crystal & symmetry & system & observed & functional & remark & top zone-centre optical mode [cm-1] \\
\hline
CoCu2Sn2 & P-6m2 & - & - & DFT-PBEsol & without LO-TO splitting & 266 \\
tetragonal S$_2$Ti & I4/m, tetragonal & - & - & DFT-PBEsol & without LO-TO splitting & 417 \\
tetragonal Al$_4$CuIr$_3$ & P4/mmm, tetragonal & - & - & DFT-HSE06 & without LO-TO splitting & 450 \\
tetragonal F$_4$Tl$_2$V & I4/mmm, tetragonal & - & - & MACE-MPA-0 (machine-learned potential) & doubtful: it relaxed to a cell whose proportions differ from the given one's by over 8%; without LO-TO splitting & 438 \\
MgLuNO & P4/mmm & - & - & DFT (LDA) & without LO-TO splitting & 537 \\
rhombohedral FeLiO$_6$Sn$_2$ & R3, rhombohedral & - & - & DFT-HSE06 & not the ground state; without LO-TO splitting & 685 \\
tetragonal Au$_4$Ti & I4/m, tetragonal & - & - & AM05 & without LO-TO splitting & 207 \\
rhombohedral As$_2$Ga$_2$In$_5$P$_5$ & R3m, rhombohedral & +1.5% biaxial strain in the (0001) plane & - & DFT-PBEsol & without LO-TO splitting & 353 \\
omega-phase Nb & - & -1.5% uniaxial strain along [1-100] & - & DFT-PBEsol & without LO-TO splitting & 203 \\
CaCu2Zn2 & I4/mmm & - & - & DFT-PBEsol & without LO-TO splitting & 226 \\
ZnAl2Se4 & I-42m & +2% biaxial strain in the (110) plane, other dimensions held & - & HISS & without LO-TO splitting & 413 \\
tetragonal C$_2$CuRb & P4/mmm, tetragonal & - & C2CuRb (P42/mmc): highest zone-centre phonon = 1949 cm⁻¹ (powder, FT-Raman) & MACE-MPA-0 (machine-learned potential) & without LO-TO splitting & 1870 \\